Calculated properties

According to GGA-PBEsol, Hf4O (hafnium oxide) [P-3m1] has a cell volume per atom of 17.9 Å³/atom. At the r²SCAN level, intermetallic Re2RuOs [P-6m2] shows a cell volume per atom of 14.2 Å³/atom. At the r²SCAN+rVV10 level, Er4Na3Rb7GeF24 [R3] shows a cell volume per atom of 17.1 Å³/atom. According to r²SCAN+U, ahrensite (Fe2SiO4) has a cell volume per atom of 10.0 Å³/atom. Measurements on it find a volume of 9.98 Å³/atom (296 K, diffraction). At the r²SCAN level, Ruddlesden-Popper SnBa2O4 [I4/mmm] shows a cell volume per atom of 16.4 Å³/atom. When it is measured, the volume is 16.17 Å³/atom (diffraction). At the r²SCAN level, In4GeP4F25Br [P1] shows a cell volume per atom of 17.1 Å³/atom. According to r²SCAN+D4, AlSiSe [R-3m] has a cell volume per atom of 24.7 Å³/atom. At the r²SCAN+rVV10 level, Dy3NiAl3Si2 (dysprosium nickel aluminum silicide) [P-62m] shows a cell volume per atom of 18.5 Å³/atom.